Simulation summary

Formula	Symmetry	Method	Remark	Result	experimental value
NaSnCl$_{3}$	Cmc2$_{1}$	r2SCAN+rVV10	-	formation energy per atom -1.51 eV per atom	-
Zn$_{2}$SCl$_{2}$	P-3m1	PET-OMat-S+D3(BJ) (machine-learned potential)	without LO-TO splitting	highest-frequency Γ mode without LO–TO splitting 275 cm^-1	-
hexagonal MoP	-	DFT (PBEsol)	-	θ$_{D}$^el 604.1 K	Debye temperature 573 K (hexagonal WC-type, single crystal, calorimetric, specific heat)
Na2BaSrP2	P-4m2	N12	-	formation energy per atom -0.58 eV per atom	-
Sr$_{3}$Sc$_{2}$O$_{6}$	I4/mmm	DFT (PBEsol)	-	bulk elastic modulus 112 GPa	-
GaAl3As2Bi2	Cm	PET-OMAD-S (machine-learned potential)	-	average volume per atom 27.0 A^3/atom	-
K$_{3}$ZnF$_{6}$	P-1	DFT (r2SCAN)	-	average volume per atom 16.3 A^3/atom	-
Rh$_{7}$Al	Fm-3m	PBEsol+DMFT	-	highest long-lived on-site d-electron moment in the paramagnetic (PM) phase 0.116 Bohr magnetons; max. instantaneous d moment 1.344 Bohr magnetons; quasiparticle mass renormalization 1.205	-